NiPd$_2$Ag$_2$ [P2/m]; EAM (force field); transverse speed of sound in a polycrystal 1.944 km/s; elastic Debye temperature 264.7 K
VSi [P2$_1$3]; PBEsol+DMFT; largest lasting moment of a d shell in the paramagnet 0.160 μB; largest instantaneous moment of a d shell 1.870 μB; mass enhancement of the quasiparticles 1.244
BiScO$_4$ [Cmmm]; PET-OMAD-S (machine-learned potential); bulk modulus 153 GPa
Ga$_4$NAs$_2$P [R3m]; PET-OMat-S (machine-learned potential); formation energy -0.18 eV per atom
Cs2K2BeAs2 [R-3m]; r²SCAN; volume 39.3 Å³ per atom
Sr$_4$Te$_2$BrCl$_3$ [Cm]; PET-MAD-S 1.6 (machine-learned potential); formation energy -2.50 eV per atom
ordered Ba$_{0.25}$Ca$_{0.75}$Ge$_2$ [R32]; r²SCAN; lowest optical phonon at the zone centre (negative if imaginary) -40.86 cm⁻¹
ZnAgPt$_2$ [P4/mmm], at 6 GPa; PBEsol; lowest optical phonon at the zone centre (negative if imaginary) 79.58 cm⁻¹
SnCu$_2$MgTe$_4$ [I-42m]; LDA; formation energy -0.24 eV per atom
FeAlO4 [P21/c]; PBEsol (remark: not the ground state); volume 8.9 Å³ per atom
InAu$_2$ [Cmcm]; HSE06; volume 19.6 Å³ per atom
Ni$_6$CuNb [Cmmm], at 4 GPa; WC; calculated band gap 0.00 eV
beta-Mo$_2$ZrO$_8$, +1% uniaxial strain along [100]; PBEsol; volume 12.9 Å³ per atom; vs measured: unstrained Mo2ZrO8 (C2/c): volume = 13.00 Å³/atom (diffraction)
GaAl$_4$NPAs$_3$ [Cm]; PBEsol; calculated smallest direct gap 0.447 eV
NiRuSrO$_6$ [P312]; SCAN+rVV10; volume 12.8 Å³ per atom
Cu$_3$Ta [Fm-3m]; PBEsol (remark: without LO-TO splitting); highest zone-center phonon 223 cm⁻¹
Al$_4$In$_3$P$_7$ [R3m]; vdW-DF-cx (remark: doubtful: it includes the strain energy of another functional's geometry); formation energy -0.40 eV per atom
Ni$_2$TiSi$_2$ [I4/mmm]; PBEsol (remark: without LO-TO splitting); highest zone-center phonon 557 cm⁻¹
YBO$_2$S [Cmc2$_1$]; HSE06; formation energy -2.72 eV per atom
Cd2Zn4Se4STe [P1]; r²SCAN; volume 25.0 Å³ per atom
LuNaAs$_2$O$_7$ [C2], on the lattice of NaScAs2O7; r²SCAN (remark: without LO-TO splitting); highest zone-center phonon 949 cm⁻¹
PdNa$_2$C$_2$ [P-3m1], -3.6% uniaxial strain along [0001]; HSE06; volume 17.9 Å³ per atom
hcp Cu; r²SCAN (remark: without LO-TO splitting); highest zone-center phonon 255 cm⁻¹
AlZnTi$_6$ [Pm-3]; PBEsol; volume 15.8 Å³ per atom